DFT results

When rhombohedral zinc indium sulfide (#160) is calculated with LDA (remark: without LO-TO splitting), the ω<sub>max</sub>(Γ) is 365 1/cm.
When tetragonal NbAuAl<sub>2</sub> (#123) (under biaxial strain of -2% in the (100) plane) is calculated with r2SCAN, the N(E) within ~0.2 eV of E<sub>F</sub> is 0.317 states/eV per atom, the average Fermi velocity is 5.207 10⁵ m/s, the strain energy E<sub>s</sub> is 10.21 meV/atom and the avg. in-plane stress (+ = tension) is -5.110 GPa.
We ran r2SCAN+SOC on TaCoGe (P4/nmm) (+1.5% uniaxial strain along [001], other dimensions held) and found that its N(E) within ~0.2 eV of E<sub>F</sub> is 0.381 states/eV per atom, its strain energy E<sub>s</sub> is 3.941 meV/atom and its σ<sub>uniaxial</sub> (tensile > 0) is 5.857 GPa.
We ran PET-OMat-S (machine-learned potential) on rhombohedral AuIrTe<sub>2</sub> (#166) and found that its G<sub>VRH</sub> is 24.53 GPa, its Young's modulus (Voigt–Reuss–Hill average) is 66.67 GPa, its elastic tensor component C<sub>11</sub> is 107.9 GPa, its elastic tensor component C<sub>12</sub> is 46.09 GPa, its elastic tensor component C<sub>13</sub> is 56.54 GPa and its elastic tensor component C<sub>33</sub> is 214.4 GPa.
When orthorhombic Ru<sub>2</sub>AgCu<sub>3</sub> (#38) is calculated with r2SCAN+rVV10, the N(E) within ~0.2 eV of E<sub>F</sub> is 1.121 states/eV per atom.
We ran rev-vdW-DF2 on orthorhombic Hg<sub>3</sub>S<sub>2</sub>Se (#36) (at the lattice parameters of Cd<sub>3</sub>S<sub>2</sub>Se) and found that its calculated VBM–CBM gap is 0.0 eV.
When hexagonal SrAuSb (#187) is calculated with PBEsol, the N(E) within ~0.2 eV of E<sub>F</sub> is 0.203 states/eV per atom.
When trigonal Sn<sub>2</sub>GeSe<sub>3</sub> (#156) (under biaxial strain of -0.8% in the (11-20) plane) is calculated with PBEsol, the cell volume per atom is 24 Å3/atom.
When tetragonal Zr<sub>4</sub>CdGa (#97) (uniaxial strain ε = -2% along [110]) is calculated with HSE06 (remark: without LO-TO splitting), the ω<sub>max</sub>(Γ) is 257 1/cm.
When cubic Mg<sub>2</sub>PtAg (#225) is calculated with WC, the formation enthalpy is -0.6 eV atom⁻¹.
When orthorhombic titanium orthosilicate (TiSiO<sub>4</sub>) (#65) is calculated with PET-MAD-S 1.6 (machine-learned potential), the lowest zone-center optical phonon frequency (negative if imaginary) is 115.7 1/cm, the average lattice thermal conductivity at room temperature is 22.78 W/m-K and the isotropic average of the lattice thermal conductivity tensor at room temperature in the absence of isotopic disorder is 22.97 W/m-K.
When rhombohedral LiNa<sub>2</sub>BiCl<sub>6</sub> (#146) is calculated with r2SCAN, the lowest zone-center optical phonon frequency (negative if imaginary) is 74.07 1/cm, the direction-averaged optical dielectric constant is 3.089, the polarization-averaged long-wavelength refractive index is 1.758 and the birefringence (n<sub>e</sub> − n<sub>o</sub>) is 0.001.
When trigonal SrMgAu<sub>2</sub>Sn<sub>2</sub> (#164) (at the lattice parameters of SrMgAu<sub>2</sub>Ga<sub>2</sub>) is calculated with SevenNet-0 (machine-learned potential), the lowest zone-center optical phonon frequency (negative if imaginary) is 46.30 1/cm.
We ran HSE06 on rhombohedral ScCd<sub>3</sub>AlO<sub>6</sub> (#160) and found that its a is 3.373 angstrom, its lattice constant c is 44.66 angstrom, its mass per unit volume is 5.721 g/cm^3, its nearest-neighbor distance averaged over all atoms is 2.054 angstrom, its shortest Al–X distance (X in the first shell) is 1.842 angstrom and its longest Al bond length in the first coordination shell is 1.947 angstrom.
We ran PBEsol on Ca2ZrMnO6 (Fm-3m) (remark: not the ground state; without LO-TO splitting) and found that its ω<sub>max</sub>(Γ) is 874 1/cm.
We ran LAK on NiCuIn4 (P4/mmm) and found that its cell volume per atom is 22 Å3/atom.
We ran PBEsol on tetragonal TiCdGa<sub>2</sub> (#123) (remark: without LO-TO splitting) and found that its ω<sub>max</sub>(Γ) is 244 1/cm.
We ran r2SCAN on hexagonal CaPt<sub>5</sub> (#191) (at the lattice parameters of CePt<sub>5</sub>) and found that its calculated VBM–CBM gap is 0.0 eV.
When trigonal ZnSnSe (#156) is calculated with MS-PBEl, the N(E) within ~0.2 eV of E<sub>F</sub> is 0.342 states/eV per atom and the average Fermi velocity is 8.396 10⁵ m/s.
When CsCuC2 (P4/mmm) is calculated with SG4 (remark: doubtful), the harmonic mean of the directional hole effective masses is 0.956 m_0.
When rhombohedral HfZrRh<sub>2</sub>Sb<sub>2</sub> (#160) is calculated with PBEsol, the formation enthalpy is -1.0 eV atom⁻¹.
We ran PBEsol on tetragonal ZrTaSi (#129) and found that its elastic tensor component C<sub>11</sub> is 207.7 GPa, its elastic tensor component C<sub>12</sub> is 210.3 GPa, its elastic tensor component C<sub>13</sub> is 82.07 GPa, its elastic tensor component C<sub>33</sub> is 352.6 GPa, its elastic tensor component C<sub>44</sub> is 93.01 GPa and its direction-averaged Drude plasma frequency is 4.197 eV.
When hexagonal CsLuO<sub>2</sub> (#194) (at the lattice parameters of RbLuO<sub>2</sub>) is calculated with HSE06, the calculated direct band gap is 4.497 eV.
As measured, unstrained GeSe (Pnma) has a volume of 22.57 Å³/atom (diffraction). When alpha-germanium selenide (uniaxial strain ε = +0.5% along [010]) is calculated with r2SCAN+rVV10, the cell volume per atom is 24 Å3/atom.
When orthorhombic Ge<sub>7</sub>C (#38) is calculated with r2SCAN, the longest C bond length in the first coordination shell is 2.243 angstrom.
When tetragonal Mg<sub>2</sub>Sc<sub>2</sub>Ag<sub>3</sub>Zn (#115) is calculated with PET-OMat-S (machine-learned potential), the lowest zone-center optical phonon frequency (negative if imaginary) is 47.25 1/cm.
When LiRbHgTe (F-43m) is calculated with B3LYP, the onset of the high-absorption region (α ≥ 10/μm) is 2.880 eV, the reflectance R at λ = 589 nm is 24.14 %, the real refractive index (589 nm) is 2.932, the k at 589 nm is 0.000, the real refractive index (193 nm) is 2.273 and the k at 193 nm is 1.129.
When tetragonal Mn<sub>2</sub>CoZn (#99) (at 10 GPa) is calculated with PET-OMat-S (machine-learned potential), the lowest zone-center optical phonon frequency (negative if imaginary) is 197.2 1/cm.
When Cs2LiTlCl6 (Fm-3m) is calculated with HSE06, the cell volume per atom is 29 Å3/atom.
We ran HSE06 on CaZnSi (C2/m) (on the lattice of CaZnAl) and found that its calculated VBM–CBM gap is 0.0 eV.
As measured, SrPbO3 (Pnma) has a volume of 14.54 Å³/atom (diffraction). We ran AM05 on tetragonal strontium plumbate (SrPbO<sub>3</sub>) (#140) and found that its cell volume per atom is 15 Å3/atom.
We ran PBEsol on tetragonal Cs<sub>2</sub>SrF<sub>4</sub> (#139) (at 1 GPa) and found that its cell volume per atom is 23 Å3/atom.